First-principles data

formula & symmetry & case & experiment & functional & volume [Å³ per atom] \\
\hline
CoC4N2H4Br2 & Cmmm & - & - & r2SCAN+rVV10 & 12 \\
ZnGaAlS4 & I-4 & at 0.5 GPa & - & GGA-PBEsol & 20 \\
Cd3Hg3SSe5 & P3m1 & - & - & PET-OMat-S+D3(BJ) (machine-learned potential) & 29 \\
Na2BaNb2O7 & I4/mmm & - & - & DFT-LDA & 13 \\
NbRu2CoAl2 intermetallic & Pmma & - & - & MS-B86bl & 14 \\
vanadium nickel silicide V6NiSi & Pm-3 & - & - & SevenNet-l3i5 (machine-learned potential) & 13 \\
yttrium carbide Y3C & R-3m & - & - & r2SCAN meta-GGA & 26 \\
Cd5S3SeTe & R3m & - & - & SevenNet-l3i5 (machine-learned potential) & 23 \\
CuAu-ordered GaCuS2 & - & - & GaCuS2 (I-42d): volume 18.75 Å³/atom (diffraction) & GGA-PBEsol & 19 \\
Rb2Au2SeS5 & C2 & - & - & GGA-PBEsol & 27 \\
PbSnMg2Se4 & R3m & - & - & r2SCAN meta-GGA & 24 \\
C10H4N4S4 & P21/c & at 6 gigapascals & C10H4N4S4 (P21/c) at ambient pressure: volume 13.06 Å³/atom (291 K, diffraction) & rVV10 & 10 \\
lithium lead oxide Li2PbO3 & Cmc21 & - & - & MACE-MPA-0 (machine-learned potential) & 13 \\
Pb5SSe4 & I4/m & - & - & r2SCAN meta-GGA & 29 \\
tungsten molybdenum silicide W3MoSi2 & Fmm2 & +2% [100] uniaxial strain & - & CHGNet 0.3.0 (machine-learned potential) & 15 \\
NiAgSn6 intermetallic & R-3 & - & - & PET-OMat-S (machine-learned potential) & 25 \\